PBEsol run on trigonal NbZr₂N₃ (101̄0) in P3̄m1, 5.5 Å film finished: density of states within about 0.2 eV of the Fermi level = 0.655 states/eV per atom
MACE-MPA-0 (machine-learned potential) run on TiAl3-type Ga₃Ta finished: volume = 15.7 Å³/atom; vs experiment: volume 16.05 Å³/atom (diffraction)
LDA run on V₂CO₂, Sc replacing vanadium in a sheet, 1 in 8 finished: density of states within about 0.4 eV of the Fermi level = 0.566 states/eV per atom, spin polarisation near the Fermi level = 23.38 %, net spin moment of the cell = 2.429 μB, largest spin moment on one atom = 0.539 μB
HSE06@PBE run on trigonal MgHgS₂ in P3m1 finished: calculated band gap = 1.75 eV
PBEsol run on ZrTiAs2 in P-6m2, P substituting for As (next to 6 Zr), 1 in 16 finished: substitution energy = -0.34 eV
LDA run on tetragonal TiZrCaPbO₆ in I4̄ finished: hole mass (harmonic mean over directions) = 1.215 m_e, highest zone-centre vibration of the computed cell = 816.4 cm⁻¹
PBEsol run on trigonal ZnCdSSe in P3m1, neutral Cd monovacancy, 36-atom cell finished: mean outward shift of the defect site's first shell of neighbours = -0.202 Å, largest shift of a host atom = 0.210 Å
PBE run on Al2O3 in R-3, Zn substituting for Al (site 1 of 3), 1 in 16 (remark: doubtful: it includes the strain energy of another functional's geometry) finished: substitution energy = 6.11 eV